First-principles data

Crystal & Space group & System & Method & Remark & Result & observed \\
\hline
AgAs₂LiSr₂ & P4̄m2 & - & DFT-HSE06 & - & mean atomic volume 24 A^3/atom & - \\
ordered Na₀.₅Li₀.₅NbO₃ & R3 & - & DFT-r2SCAN & - & D_calc 4.326 g cm⁻³; mean NN distance 1.960 Å; length of lattice vector a 5.287 Å; unit cell dimension c 14.83 Å; average distance from Li to its 6 nearest neighbors 2.247 Å; average distance from Na to its 6 nearest neighbors 2.354 Å & - \\
MnS₂ & R3̄m & (0001)-plane biaxial strain: +3.6% & DFT (LDA) & without LO-TO splitting & highest Γ-point phonon frequency 351 cm^-1 & unstrained MnS2 (pyrite, Pa-3): highest zone-centre phonon = 480 cm⁻¹ (powder, Raman scattering in diamond anvil cell) \\
ordered Sc₀.₂₅Ga₀.₅Al₀.₂₅N & Cmmm & (010)-plane biaxial strain: +3% & DFT-PBEsol & - & E(ε) − E(0) 17.11 meV per atom; average in-plane stress (tensile positive) 9.213 GPa & - \\
BCGd₂Rh₆ & Fm3̄m & - & PBEsol+SOC & - & magnetic moment 1.4 μB per atom & - \\
ordered Mg₀.₅Zn₀.₅SnO₃ & Imm2 & - & DFT-HSE06 & - & computed bandgap 2.6 eV & - \\
Rh₂Zr & P6₃/mmc & - & DFT-PBEsol & without LO-TO splitting & highest Γ-point phonon frequency 214 cm^-1 & - \\
K₅NaO₂Po & P4/mmm & - & DFT-PBEsol & doubtful & static relative permittivity 8 & - \\
Br₂CaH₄O₂ & C2/m & - & DFT-PBEsol & - & mean atomic volume 19 A^3/atom & - \\
CoFBr & P21/m & on the lattice of CoFCl & rVV10 & - & lowest q = 0 optical phonon frequency ν_opt (minus sign if imaginary) 86.87 cm^-1 & - \\
VTlF3 & Pm-3m & - & PBEsol+U & - & aggregate shear-wave velocity VS 2.027 km s⁻¹; Debye temperature from elastic constants 277.3 K & - \\
IrPrPt & Imma & - & DFT-PBEsol & without LO-TO splitting & highest Γ-point phonon frequency 230 cm^-1 & - \\
AuH₅Na₂ & I4mm & - & PBEsol+D3 & - & electron effective mass 0.45 mₑ & - \\
In₅RhSc & P4/mmm & - & DFT-PBEsol & - & electrical resistivity at 300 K 15 μΩ-cm & - \\
Sr2SnO4 & Cmce & -2% biaxial strain in the (100) plane & DFT-HSE06 & without LO-TO splitting & highest Γ-point phonon frequency 785 cm^-1 & - \\
CdPb₃S₃Se & R3m & - & DFT-r2SCAN & - & lowest q = 0 optical phonon frequency ν_opt (minus sign if imaginary) 37.42 cm^-1 & - \\
GaNi₂Si & P6₃/mmc & using the Ni₂GaAl cell parameters & AM05 & - & electronic density of states near the Fermi level (within about 0.2 eV) 0.310 states/eV per atom & - \\
AgAs₂Ca₂Cu & P6̄m2 & - & SevenNet-0 (machine-learned potential) & - & C44 20.82 GPa; Voigt-Reuss-Hill Poisson ratio ν_VRH 0.339; vL (polycrystal) 4.183 km s⁻¹; aggregate shear-wave velocity VS 2.063 km s⁻¹; Debye temperature from elastic constants 247.9 K & - \\
Ti2Sn & P63/mmc & - & DFT-HSE06 & - & formation energy per atom -0.4 eV/atom & - \\
BiCa₃Pb₆Sb₂ & C2/m & - & DFT-PBEsol & - & ⟨dNN⟩ (Pb site, 12-fold coordination) 3.434 Å & - \\
Mg₄PdTl & I422 & - & DFT-r2SCAN & - & mean atomic volume 21 A^3/atom & - \\
CaHfPt2Sn & I-4m2 & - & PET-OMat-S (machine-learned potential) & - & VRH shear modulus G 22.73 GPa; E_Hill 63.52 GPa; C11 112.4 GPa; C12 88.86 GPa; C13 95.04 GPa; C33 167.2 GPa & - \\
LuMo5 & P4/mmm & +1% uniaxial strain along [100], other dimensions held & PET-OMAD-S (machine-learned potential) & - & E(ε) − E(0) 1.654 meV per atom; uniaxial normal stress (compression negative) 3.131 GPa & - \\
stannite-type CdCu₂SnTe₄ & - & -1.6% [001] uniaxial strain & DFT-r2SCAN & - & lowest q = 0 optical phonon frequency ν_opt (minus sign if imaginary) 43.41 cm^-1 & - \\
Ca₂CdNi₂ & Immm & - & PET-OMat-S (machine-learned potential) & without LO-TO splitting & highest Γ-point phonon frequency 209 cm^-1 & - \\
B₂NRh₂Sr & I4/mmm & - & SevenNet-l3i5 (machine-learned potential) & - & C44 49.56 GPa; Voigt-Reuss-Hill Poisson ratio ν_VRH 0.351; vL (polycrystal) 5.721 km s⁻¹; aggregate shear-wave velocity VS 2.738 km s⁻¹; Debye temperature from elastic constants 389.2 K & - \\
TaW₃ & P4/mmm & - & DFT (LDA) & - & formation energy per atom -0.1 eV/atom & - \\
Ir₂Se₄Zn & Fd3̄m & - & DFT-PBEsol & doubtful & mean electronic dielectric constant ε∞ 15.46; directionally averaged lattice thermal conductivity κL at 300 K 17.28 W m-1 K-1; average lattice thermal conductivity of the isotopically pure crystal at 300 K 17.62 W m-1 K-1; static refractive index n(0) averaged over directions 3.932 & - \\
BaCa5Sr3Mg3 & Cmm2 & - & DFT-r2SCAN & - & formation energy per atom 0.0 eV/atom & - \\
GeO₄Sr₂ & Fddd & - & DFT-r2SCAN & - & formation energy per atom -2.7 eV/atom & - \\
HgPbS₂ & Pmc2₁ & - & DFT-HSE06 & doubtful & hole effective mass (harmonic mean over directions) 0.767 mₑ & - \\
Cu₄Mo & I4/m & - & DFT-PBEsol & - & ab-plane electron-phonon resistivity at 300 K 49.40 μΩ-cm; phonon resistivity ρph parallel to c at T = 300 K 35.59 μΩ-cm; electron-phonon coupling constant λ 0.333; electron mean free path (EMFP) at 300 K 3.072 nm & - \\